DFT results

When Nb<sub>2</sub>CuTl<sub>3</sub>Se<sub>12</sub> (P2<sub>1</sub>/c) (geometry from r2SCAN plus rVV10 nonlocal correlation) is calculated with r2SCANh, the calculated min. direct gap is 1.71 eV.
We ran revPBE on full-Heusler InMnCu<sub>2</sub> and found that its V/N is 15.4 Å³/atom. In experiments on InMnCu2 (Fm-3m), the volume is 15.02 Å³/atom (diffraction).
When VCuRb<sub>2</sub>S<sub>4</sub> (Fddd) is calculated with revTPSS, the V/N is 27.2 Å³/atom. Experimentally, it has a volume of 26.55 Å³/atom (293 K, diffraction).
When KTP-type thallium titanyl phosphate is calculated with r2SCAN+rVV10, the formation enthalpy is -2.60 eV atom⁻¹.
We ran G₀W₀@PBE on Li2In2GeSe6 (Cc) (on the r2SCAN+rVV10 structure) and found that its calculated band-gap energy is 2.48 eV. As measured, Li2In2GeSe6 (Cc) has a band gap of 2.3 eV (powder).
We ran RPBE on M-type hexaferrite BaFe<sub>12</sub>O<sub>19</sub> and found that its calculated band-gap energy is 0.14 eV.
When marcasite-type osmium diphosphide is calculated with HSE06, corrected for spin-orbit coupling, the calculated band-gap energy is 1.38 eV. In experiments on it, the optical gap is 1.2 eV (at 300 K, by optical reflectance, on a polycrystal).
When hexagonal Mn5Si3 (P63/mcm) is calculated with r2SCAN0 (remark: in its own antiferromagnetic order), the total magnetic moment per atom is 0.00 μB/atom.
We ran SCAN on chalcopyrite LiGaTe2 (I-42d) and found that its formation enthalpy is -0.67 eV atom⁻¹.
We ran HSE06+D3 on KBOC (R3m) and found that its a-axis lattice constant is 10.017 Å and its c-axis length is 8.783 Å. In experiments on it, a = 10.075, c = 8.864 Å (296 K, diffraction).
We ran optB86b-vdW on rhombohedral bismuth telluride and found that its calculated band-gap energy is 0.34 eV. As measured, it has a band gap of 0.15 eV (0 K).
We ran revTPSS on rock-salt NaBr (Fm-3m) and found that its bulk modulus is 19 GPa. In the lab, NaBr (Fm-3m) shows a bulk modulus of 19.9 GPa (NaCl structure, 298 K, adiabatic).